{"compound": "MnCo5As", "space_group": "P4/mmm", "method": "HSE", "computed band gap [eV]": 0.00}
{"compound": "Ga3B3As4Sb2", "space_group": "P3m1", "system": "fixed Al3B3As4Sb2 cell", "method": "DFT-LDA", "computed band gap [eV]": 0.00}
{"compound": "Ca2Al3InO8", "space_group": "Pm", "method": "DFT-LDA", "computed band gap [eV]": 3.48}
{"compound": "SrGa2Bi", "space_group": "P4/mmm", "system": "fixed SrSn2Bi cell", "method": "r²SCAN", "computed band gap [eV]": 0.00}
{"compound": "AlTe", "space_group": "R3m", "method": "rev-vdW-DF2", "computed band gap [eV]": 0.83}
{"compound": "A15 Ta3Si", "space_group": "Pm-3n", "method": "r2SCAN+D3(BJ)-ATM+SOC", "computed band gap [eV]": 0.00, "observed": "band gap = 0 eV (A15, a metal, no gap)"}
{"compound": "InAs", "space_group": "P4_2/mnm", "method": "M06-2X", "computed band gap [eV]": 3.06, "observed": "InAs (F-43m): band gap = 0.36 eV"}
{"compound": "Hg2SeTe", "space_group": "I-42d", "system": "fixed Cd2SeTe cell", "method": "HSE", "computed band gap [eV]": 0.00}
{"compound": "MgSr2Al7", "space_group": "P-4m2", "method": "HISS", "computed band gap [eV]": 0.00}
{"compound": "InAl4P3As2", "space_group": "R3m", "system": "at 1.5 gigapascals", "method": "DD-RSH-CAM+SOC", "computed band gap [eV]": 1.86}
{"compound": "TaRhSn", "space_group": "F-43m", "method": "HSE", "computed band gap [eV]": 1.63}
{"compound": "CsHS", "space_group": "P2_1/m", "system": "-1% equibiaxial strain in (010)", "method": "HSE", "computed band gap [eV]": 4.28}
{"compound": "Sn3TeSeI2", "space_group": "Cm", "method": "HSE", "computed band gap [eV]": 1.07}
{"compound": "AuAg2Sn", "space_group": "P3m1", "method": "HSE", "computed band gap [eV]": 0.00}
{"compound": "Co2CuAl", "space_group": "I4/mmm", "method": "WC", "computed band gap [eV]": 0.00}
{"compound": "Cd2GeO4", "space_group": "C2/m", "method": "MVS", "computed band gap [eV]": 1.35, "observed": "Cd2GeO4 (Pnma): optical gap = 3.15 eV (taken as an indirect transition, at an unstated temperature, from photoelectrolysis spectra)"}
{"compound": "galena (PbS)", "space_group": "Fm-3m", "method": "evGW@r2SCAN", "computed band gap [eV]": 1.02, "observed": "band gap = 0.4 eV (galena)"}
{"compound": "Ti6Si2P", "space_group": "P-62m", "method": "HSE", "computed band gap [eV]": 0.00}
{"compound": "Rb2PbCl6", "space_group": "P-3m1", "system": "fixed Cs2PbCl6 cell", "method": "r2SCAN+rVV10", "computed band gap [eV]": 1.54}
{"compound": "Ta6AgPd3", "space_group": "Amm2", "system": "fixed Ta6AgAu3 cell", "method": "HSE", "computed band gap [eV]": 0.00}
{"compound": "In3GaAlN5", "space_group": "R3m", "system": "+1.5% biaxial strain in the (10-10) plane", "method": "evGW0@r2SCAN", "computed band gap [eV]": 0.77}
{"compound": "Sn2SiGe2", "space_group": "R3m", "method": "HSE", "computed band gap [eV]": 0.00}
{"compound": "Cu2AlBSe4", "space_group": "I-4", "method": "HSE12s", "computed band gap [eV]": 2.79}
{"compound": "InGa2Te2Se", "space_group": "Cm", "system": "+3% biaxial strain in the (001) plane", "method": "HSE06+D3(BJ)", "computed band gap [eV]": 1.50}